Computed values

Crystal, Space group, System, Method, Remark, Result, experimental value
Na3GdBr6, R3, -0.75% uniaxial strain along [0001], DFT-PBE, -, maximum atom-resolved spin moment 6.765 Bohr magnetons; energy difference ΔE with respect to the unstrained lattice 0.116 meV atom⁻¹; applied uniaxial stress (σ > 0 for tension) -0.126 GPa, -
lanthanum nickel arsenide (LaNi2As2), "P4/nmm, No. 129", -, DFT-PBE, -, maximum atom-resolved spin moment 0.000 Bohr magnetons, -
rutile MoO2, P42/mnm, started as rutile, DFT (r2SCAN), -, maximum atom-resolved spin moment 1.196 Bohr magnetons, -
bismuth vanadium telluride (BiVTe3), -, "two-dimensional (2D) nanosheet, using the BiSbTe3 cell parameters", DFT-PBE, -, maximum atom-resolved spin moment 2.136 Bohr magnetons, -
Li2Mn3NbO8, C2/m, -, hybrid DFT (HSE06), -, maximum atom-resolved spin moment 3.766 Bohr magnetons, -
CuAlCr4S8, F-43m, -1% uniaxial strain along [111], DFT-PBE, -, maximum atom-resolved spin moment 2.895 Bohr magnetons; energy difference ΔE with respect to the unstrained lattice 0.725 meV atom⁻¹; applied uniaxial stress (σ > 0 for tension) -1.234 GPa, "unstrained CuAlCr4S8 (F-43m): ordered moment = 2.2 μB (for Cr, 2 K, powder neutron diffraction)"
iron vanadium chromium oxide (Fe3V2CrO8), "R-3m, No. 166", -, PBE+U, -, maximum atom-resolved spin moment 3.710 Bohr magnetons, -
CaRuO2S, "P4/mmm, No. 123", using the SrRuO2S cell parameters, DFT-PBE, doubtful, maximum atom-resolved spin moment 0.391 Bohr magnetons, -
BaFe3Pb6 intermetallic, "Cmcm, No. 63", -, DFT-PBE, -, maximum atom-resolved spin moment 2.510 Bohr magnetons, -
strontium nickel aluminum oxide (SrNi2Al2O6), "I4/mcm, No. 140", -, DFT (r2SCAN), -, maximum atom-resolved spin moment 1.670 Bohr magnetons, -
Li4MnCo3O8, R-3m, -, DFT (r2SCAN), -, maximum atom-resolved spin moment 2.841 Bohr magnetons, -
Co5B3O9F, "Cm, No. 8", -, PBE+U, -, maximum atom-resolved spin moment 2.760 Bohr magnetons, -
CuIn2GeO6, P-6m2, -, AM05, -, maximum atom-resolved spin moment 0.000 Bohr magnetons, -
"Cr2F5 (chromium(II,III) fluoride)", "C2/c, No. 15", -, DFT (LDA), -, maximum atom-resolved spin moment 3.872 Bohr magnetons, "ordered moment = 3.59 μB (for Cr, 2 K, neutron powder diffraction)"
CaRuO2Se, "P4/mmm, No. 123", at 15 GPa, DFT-PBEsol, doubtful, maximum atom-resolved spin moment 0.000 Bohr magnetons, -
sodium palladium vanadium fluoride (NaPdVF6), "P31c, No. 159", -, PBE+U, -, maximum atom-resolved spin moment 1.850 Bohr magnetons, -
Ni3SeO6, "R3, No. 146", "(10-10) biaxial strain, ε = -0.5%", DFT-PBEsol, not the ground state, maximum atom-resolved spin moment 1.541 Bohr magnetons; energy difference ΔE with respect to the unstrained lattice 0.487 meV atom⁻¹; average in-plane stress (tensile positive) -1.560 GPa, -
lanthanum iron aluminum oxide (La2FeAlO6), "Fm-3m, No. 225", -, hybrid DFT (HSE06), -, maximum atom-resolved spin moment 2.909 Bohr magnetons, -
Eu2CdZn intermetallic, "P4/mmm, No. 123", at 2 GPa, RPBE, -, maximum atom-resolved spin moment 6.960 Bohr magnetons, -
Cs2CuMnF6, R3m, -, DFT (r2SCAN), -, maximum atom-resolved spin moment 4.600 Bohr magnetons, -
FeZnC2O6, "P-1, No. 2", -, PBE+U, -, maximum atom-resolved spin moment 3.770 Bohr magnetons, -
GdOBr, P4/nmm, -3% biaxial strain in the (001) plane, TPSS, -, maximum atom-resolved spin moment 6.694 Bohr magnetons, -
manganese niobium oxide (MnNbO3), "R3c, No. 161", -, PBE+U, -, maximum atom-resolved spin moment 4.570 Bohr magnetons, -
calcite-type nickel(II) carbonate, -, "under uniaxial strain of +2% in the [11-20] direction, other dimensions fixed", LDA+U, -, maximum atom-resolved spin moment 1.718 Bohr magnetons, "NiCO3 (R-3c): ordered moment = 1.9 μB (for Ni, at 4.5 K, by neutron diffraction, on a powder)"